First-principles data

TaLi2H5 in R-3m was studied in DFT-r2SCAN, where its density equals 5.18 g/cm3, its ΔE vs. competing phases equals 36 meV per atom, its E_coh per atom equals 3.14 eV atom⁻¹ and its total DOS at the Fermi energy equals 0.12 per eV per atom.
Within DFT-r2SCAN, Ag4EuSb2 in R-3m is found to have a largest local moment of 6.86 μB, a Js of 0.51 T, a magnitude of the spin polarization at the Fermi level of 45 % and a magnetic energy difference ΔE = E_other − EFM (lowest-energy other order) of 7 meV per magnetic atom. As measured, it has a saturation moment per atom of 0.9857 μB (trigonal CaCu4P2-type, single crystal, in a saturating field, 2 K, VSM magnetisation).
NiRaO2 in Cmcm (temperature: 300) was studied in Boltzmann equation in PET-MAD (on a structure that the potential relaxed and DFT didn't), where its Tr(κL)/3 at 300 K (BTE, ML interatomic potential) equals 3.80 W/mK, its largest principal value of the lattice thermal conductivity tensor at 300 K (machine learning interatomic potential, phonon BTE) equals 8.90 W/mK, its smallest principal value of the MLIP-based BTE lattice thermal conductivity tensor at 300 K equals 1.20 W/mK, its max-to-min anisotropy ratio of the phonon thermal conductivity at 300 K from BTE calculations with a machine-learned force field equals 7.36, its directionally averaged lattice thermal conductivity κL of the isotopically pure crystal at 300 K from the phonon BTE with an ML potential equals 3.90 W/mK and its average fractional linewidth Γ/ω at T = 300 K from the phonon BTE with an ML potential equals 3.2 %.
WSeS in P-3m1 was studied in a calculation of masses (PBEsol's bands fitted to HSE06's, with spin-orbit coupling), where its Nv*K* (electrons, HSE06) equals 5.7, its electron density-of-states effective mass (HSE06) equals 1.74 m_0, its smallest principal electron effective mass (HSE06) equals 0.54 m_0, its maximum eigenvalue of the electron effective mass tensor at the HSE06 level equals 0.57 m_0, its minimum same-k energy spacing from the lowest conduction band to the next near the conduction band minimum in HSE06 equals 0.70 eV and its assured HSE06 conduction-band complexity factor equals 5.7.
Cd2Rb3Cl7 in I4/mmm was studied in r2SCAN+rVV10, where its volume per atom equals 29.3 Å³/atom.
vacancy-ordered double perovskite TiCs2Br6 was studied in r2SCAN+rVV10, where its density equals 4.40 g/cm3, its ΔE vs. competing phases equals -82 meV per atom and its E_coh per atom equals 3.47 eV atom⁻¹.
Within DFT-HSE06, Ni3Cs2S4 in P6_3/mmc is found to have a calculated direct band gap of 2.73 eV.
Within DFT-r2SCAN, TcTiC2 in P6_3/mmc is found to have a density of 7.13 g/cm3, an E_coh per atom of 6.92 eV atom⁻¹ and a total DOS at the Fermi energy of 0.592 per eV per atom.
Within DFT-r2SCAN, ZnNiC4N4 in P4_2/mmc (remark: without LO-TO splitting) is found to have a highest-frequency Γ mode without LO–TO splitting of 2273 cm^-1. In the lab, ZnNiC4N4 (P42/mcm) shows a highest zone-centre phonon of 2214 cm⁻¹ (powder, Raman spectroscopy).
Within PBEsol, Reuss's bound at 300 K, DyBO3 in R-3c is found to have a BR (300 K, PBEsol) of 142 GPa.
Zr(HPO4)2 in I41cd was studied in DFT-r2SCAN, where its enthalpy of formation equals -2.44 eV atom⁻¹. In the lab, Zr(HPO4)2 (phase not stated) shows a formation enthalpy of -3167.9 kJ/mol (298 K).
Within DFT-PBEsol, Co2KAs2 in I4/mmm is found to have a phonon-limited resistivity along the most conductive direction at 300 K of 17.40 micro-ohm cm, a ratio of the resistivity along the least conductive direction to that along the most conductive of 4.61, a phonon-limited electrical resistivity at 77 K from the Ziman formula of 3.67 micro-ohm cm, a relative temperature coefficient of the electron-phonon resistivity, d(ln ρ)/dT, at 300 K of 0.36 % per K, an electron mean free time in the Drude model at 300 K of 20.6 fs and a ħω_p (PBEsol) of 3.18 eV.